We ran DFT-HSE06 on Si₂P₂Se in Cmc2₁, No. 36 and found that its computed electronic band gap is 2.19 eV.

When Cu₂GaAlS₄ in I4̄, No. 82 is calculated with DFT-HSE06, the computed electronic band gap is 2.66 eV.

When Li2CrI4 in C2/m is calculated with r2SCAN+rVV10, the computed electronic band gap is 0.67 eV.

When SrP2 in P21/c is calculated with DFT-HSE06, the computed electronic band gap is 1.44 eV. Experimentally, it has a band gap of 1.3 eV (UV-vis spectroscopy).